We ran r2SCAN meta-GGA on Er6MnBi2 (P-62m) and found that its formation enthalpy is -0.55 eV atom⁻¹. When B₂C₂Er (P4/mbm, No. 127) is calculated with r2SCAN meta-GGA, the formation enthalpy is -0.55 eV atom⁻¹. We ran r2SCAN meta-GGA on Lu6Se2S3 (C2/m) and found that its formation enthalpy is -1.75 eV atom⁻¹. We ran r2SCAN meta-GGA on BaGa₃Os (Pm3̄m, No. 221) and found that its formation enthalpy is -0.47 eV atom⁻¹. We ran r2SCANh on Bi₈O₄₈SiSr₁₆Y₇ (P1, No. 1) and found that its formation enthalpy is -2.62 eV atom⁻¹. When NdS₃Tl₃ (P2₁/m, No. 11) is calculated with r2SCAN+rVV10, the formation enthalpy is -1.14 eV atom⁻¹. When NaP₂S₆Sc (P3̄1c, No. 163) is calculated with HSE06 hybrid DFT, the formation enthalpy is -0.97 eV atom⁻¹. When OPd₁₄Ru₂Te₁₆ (Amm2, No. 38) (spin-unpolarized) is calculated with r2SCAN meta-GGA, the formation enthalpy is -0.31 eV atom⁻¹. When K2MoO4 (C2/m) is measured, the formation enthalpy is -1499 kJ/mol, or -2.219 eV/atom (monoclinic). When K₂MoO₄ (C2/m, No. 12) is calculated with r2SCAN meta-GGA, the formation enthalpy is -2.28 eV atom⁻¹. When La₇Nb₂₄O₇₂Ti (P1, No. 1) is calculated with r2SCAN meta-GGA, the formation enthalpy is -3.08 eV atom⁻¹. We ran r2SCAN meta-GGA on Bi₈CrIn₄Nb₃O₂₈ (P1, No. 1) and found that its formation enthalpy is -1.87 eV atom⁻¹. Measurements on Mg2SiO4 (forsterite, Pnma) find a formation enthalpy of -2171.8 kJ/mol (298.15 K). We ran r2SCAN meta-GGA on forsterite (Mg2SiO4) (Pnma) (no spin) and found that its formation enthalpy is -3.08 eV atom⁻¹. Measurements on SnSb2Te4 (R-3m) find a formation enthalpy of -143.6 kJ/mol (powder, 298 K, EMF of concentration cells). When SnSb2Te4 (R-3m) is calculated with r2SCAN+rVV10, the formation enthalpy is -0.18 eV atom⁻¹. We ran r2SCAN+rVV10 on Cs₂MnS₂ (Ibam, No. 72) and found that its formation enthalpy is -1.37 eV atom⁻¹. When Ni₅Zr₃ (Cmcm, No. 63) is calculated with r2SCAN meta-GGA, the formation enthalpy is -0.41 eV atom⁻¹. We ran r2SCAN meta-GGA on C₃Sn₂Ti₅ (R3̄m, No. 166) and found that its formation enthalpy is -0.85 eV atom⁻¹.